Calculated properties

In the lab, BaTiO3 (Pm-3m) shows a volume of 12.86 Å³/atom (diffraction). We ran DFT (PBE) on cubic BaTiO3 (Pm-3m) and found that its V/N is 13 A^3/atom. When MgRuO3 (R-3) is calculated with SevenNet-l3i5 (machine-learned potential), the lowest optical-branch frequency at the BZ center (negative for an imaginary mode) is 155.9 1/cm. When Cs2NaInI6 (P4/mmm, no. 123) (at p = 1 GPa) is calculated with DFT (PBEsol), the a-axis length is 5.903 Å, the cell parameter along the c axis is 11.71 Å, the crystallographic density D_x is 4.743 g cm⁻³, the average nearest-neighbour interatomic distance is 3.091 Å, the minimum first-shell coordination distance d_min of In is 2.769 Å and the maximum first-shell bond length around indium is 2.951 Å. We ran PET-OMat-S (machine-learned potential) on ordered AlP0.5As0.5 (R3m, no. 160) (+3.6% (0001) biaxial strain) and found that its strain energy is 28.07 meV/atom and its average of the two in-plane principal stresses (tension taken as positive) is 5.349 GPa. When Zr5NbN6 (P-3m1) is calculated with MACE-MPA-0 (machine-learned potential) (remark: without LO-TO splitting), the ω_max(Γ) is 479 1/cm. When ordered AlP0.25As0.5Sb0.25 (Pm, no. 6) is calculated with DFT (PBEsol), the calculated band gap is 0.9 eV. Experimentally, unstrained MnNi3 (ordered fcc, Pm-3m) has a band gap of 0 eV (metallic, no gap). When L12 MnNi3 (+1% (111) biaxial strain) is calculated with r2SCAN meta-GGA, the calculated band gap is 0.0 eV. We ran DFT-LDA on CoNi4Si10 (Immm, no. 71) (+3% [001] uniaxial strain) and found that its electronic density of states near the Fermi level (within about 0.4 eV) is 0.243 states/eV per atom.